Simulation summary

| Compound | Space group | Case | Functional | Result | lab value |
|---|---|---|---|---|---|
| Mg2SnO4 | Imma | - | HSE06 | calculated direct gap E_g,dir 3.363 eV | - |
| trigonal Al2GaP3 | P3m1, No. 156 | - | WC | calculated direct gap E_g,dir 1.994 eV | - |
| LuScTa2O8 | C2 | - | LMBJ | calculated direct gap E_g,dir 5.186 eV | - |
| trigonal Al2AsSb | P3m1, No. 156 | -2.4% equibiaxial strain in (10-10) | GW (G0W0@PBE) | calculated direct gap E_g,dir 0.921 eV | - |
| monoclinic CdSbO2F | P2_1/m, No. 11 | +0.5% equibiaxial strain in (100) | r2SCAN | calculated direct gap E_g,dir 2.572 eV | - |
| tetragonal GaInN2 | I-42d, No. 122 | +0.5% equibiaxial strain in (001) | HSE06 | calculated direct gap E_g,dir 1.455 eV | In0.5Ga0.5N (alloy, wurtzite, P63mc): band gap 1.75 eV (film, 295 K, optical absorption) |
| zinc-blende BeS | F-43m, No. 216 | -1.5% equibiaxial strain in (111) | PBEsol | calculated direct gap E_g,dir 5.264 eV | - |
| LuAuSSe | R-3m | - | WC | calculated direct gap E_g,dir 0.916 eV | - |
| Cs2Au6Se3S | Cm | on the lattice of Fr2Au6Se3S | PBEsol | calculated direct gap E_g,dir 1.693 eV | - |
| triclinic GaAl3Cd4As4O4 | P1, No. 1 | - | HSE06 | calculated direct gap E_g,dir 1.082 eV; reciprocal of the direction-averaged inverse hole effective mass 0.587 m_0 | - |
| monoclinic HfRb2Cl2I4 | C2/m, No. 12 | -1% uniaxial strain parallel to [100] | r2SCAN | calculated direct gap E_g,dir 2.753 eV | - |
| 33R-SiC | - | -1% equibiaxial strain in (11-20) | HSE06 | calculated direct gap E_g,dir 4.119 eV | unstrained SiC (cubic, F-43m): smallest direct gap 6.0 eV (300 K) |